DFT results

We ran HSE on the (001) surface of tetragonal Na3SbS4 in P-421c (10.8 Å film) and found that its specific surface energy is 0.2 J/m².
When an aluminum-for-silicon substitution (site 4 of 5) in C6GeSi5 in Cm (10% Al substitution) is calculated with GFN1-xTB (tight binding) (remark: doubtful: this method may have relaxed the cell to another structure than the given one), the average DOS within approximately ±0.4 eV of the Fermi level is 0.163 states/eV per atom.
When the (10-11) surface plane of ilmenite-type O3SnZn in R-3 (thickness t = 17.5 Å) is calculated with HSE, the theoretical energy band gap is 3.0 eV. When bulk O3SnZn (R-3) is measured, the optical gap is 3.7 eV (at an unstated temperature, by optical absorption).
We ran r²SCAN on the (010) surface of AuAg3 in C2/m (7.2 Å film) and found that its specific surface energy is 1.1 J/m².
We ran r²SCAN on a sulfur-for-phosphorus substitution in IrPTe in Pca2_1 (on 1 of 8 sublattice sites) and found that its unit-cell edge length a is 6.071 Å, its b-axis length is 6.098 Å, its unit-cell edge length c is 6.057 Å, its mean distance between the dopant and its 4 nearest neighbours is 2.474 Å and its relative change in volume per atom is 0.090 %.
We ran r²SCAN on C4N3OTi8 in R-3m and found that its average DOS within approximately ±0.4 eV of the Fermi level is 0.327 states/eV per atom.
We ran optB88-vdW on Bi substituting for Se (site 6 of 9) in Ti2Sn3SSe9 in P1 (1 in 18) and found that its average DOS within approximately ±0.4 eV of the Fermi level is 0.304 states/eV per atom.
We ran r2SCAN+SOC on the (100) surface plane of Ge5Si in P2_1/m (13.8 Å layer with hydrogen surface passivation) and found that its valence band maximum below the vacuum level is 4.6 eV.
We ran MS0 on the (100) surface plane of AgBaMg2Zn in I4mm (thickness t = 6.8 Å) and found that its theoretical energy band gap is 0.0 eV.
We ran GGA-PBEsol on AuBaMg2 in Cmcm and found that its average DOS within approximately ±0.2 eV of the Fermi level is 0.531 states/eV per atom, its G_Hill is 20.22 GPa, its E_Hill is 50.78 GPa, its Poisson's ratio (Hill) is 0.256, its longitudinal wave velocity of the polycrystalline aggregate is 3.242 km/s and its polycrystalline transverse sound velocity is 1.858 km/s.
We ran HSE on a neutral C interstitial in Hf4Mn in I4/m (25-atom cell) and found that its average DOS within approximately ±0.4 eV of the Fermi level is 0.598 states/eV per atom.
We ran r2SCAN+rVV10 on a lead-for-bismuth substitution in BiCrS3 in P-1 (on 1 of 6 sublattice sites) and found that its unit-cell edge length a is 3.675 Å, its b-axis length is 6.648 Å, its unit-cell edge length c is 8.887 Å, its mean distance between the dopant and its 3 nearest neighbours is 2.675 Å and its relative change in volume per atom is -0.881 %.
When a nickel-for-platinum substitution (site 5 of 6) in Pd4Pt6Si5 in C2 (on 1 of 12 sublattice sites) is calculated with GGA-PBEsol, the average DOS within approximately ±0.4 eV of the Fermi level is 0.357 states/eV per atom.
We ran GGA-PBEsol on the (010) surface of Ba3Sr2Pd in Immm (9.3 Å film) and found that its average DOS within approximately ±0.2 eV of the Fermi level is 1.054 states/eV per atom.
When the (110) surface of Ti5WMn4 in P4/mmm (4.2 Å film) is calculated with GGA-PBEsol, the theoretical energy band gap is 0.0 eV.
When the (110) surface of ScRhCuAl in F-43m (6.5 Å film) is calculated with r²SCAN, the specific surface energy is 1.5 J/m².
We ran HSE on the (100) surface plane of BaBi2CaZn in Cmc2_1 (thickness t = 7.1 Å) and found that its average nearest-neighbor distance ⟨d_NN⟩ is 2.978 Å, its slab thickness between the outermost nuclei is 5.290 Å and its minimum nearest-neighbour distance is 2.712 Å.
When a lead-for-thallium substitution in Br6GeScTl in P312 (on 1 of 6 sublattice sites) is calculated with r2SCAN+rVV10, the ΔE_sub is 1.6 eV.
When a neutral scandium-on-copper antisite in Cu2IrNiSc4 in R-3m (32-atom supercell) is calculated with r²SCAN, the average DOS within approximately ±0.4 eV of the Fermi level is 0.678 states/eV per atom.
When a neutral selenium-on-sulfur antisite in PS2Se3Y6 in C2/m (vs. pure elements, 36 atoms/cell) is calculated with HSE (remark: doubtful: it includes the strain energy of another functional's geometry), the E_f is 0.5 eV.
When the (11-20) surface plane of BiMgO3 in R-3 (thickness t = 8.4 Å) is calculated with HSE, the theoretical energy band gap is 2.1 eV.
When InAl2P3 in Cc is calculated with sX-LDA, the electron band mass is 0.32 m0.
When PdSSn in P2_13 is calculated with PET-OMAD-S (machine-learned potential), the lowest zone-centre optic mode frequency (negative when imaginary) is 71.48 cm-1.
We ran r2SCAN+rVV10 on a cadmium-for-copper substitution in CuO3Si in Pmma (on 1 of 8 sublattice sites) (remark: not the ground state) and found that its total magnetic moment per cell is 7 μ_B and its largest atomic spin magnetic moment is 0.727 μ_B.
We ran HISS on the (11-20) surface plane of AsC2SnTa4 in P-6m2 (thickness t = 8.1 Å) and found that its workfunction is 4.3 eV.
We ran GGA-PBEsol on I3K2Rb in P-3m1 and found that its heat of formation is -1.6 eV atom⁻¹.
We ran HSE on S substituting for O (site 4 of 4) in Ba3Sr4O7 in Immm (1 in 14) and found that its theoretical largest spacing between adjacent energy levels near the Fermi level is 3.692 eV and its theoretical E_gap (HOMO-LUMO) is 3.692 eV.
We ran GGA-PBEsol on the (11-20) surface plane of ordered Mg0.5Cd0.5S0.75Te0.25 in P3m1 (thickness t = 10.5 Å) and found that its E_vac − E_CBM is 3.8 eV.
We ran HSEsol on AlHSiSr in P3m1 and found that its theoretical E_g (direct) is 1.727 eV.
When PtSbAs in P213 is calculated with HSE, the 50th-percentile optical transition energy is 2.596 eV.
When a neutral Bi interstitial in Ca2BiSb in R3m (32-atom cell) is calculated with GGA-PBEsol, the average DOS within approximately ±0.4 eV of the Fermi level is 0.323 states/eV per atom.
When the (11-20) surface plane of Al2In2NP3 in P3m1 (thickness t = 9.6 Å) is calculated with HSE12s, the theoretical E_g (direct) is 1.540 eV.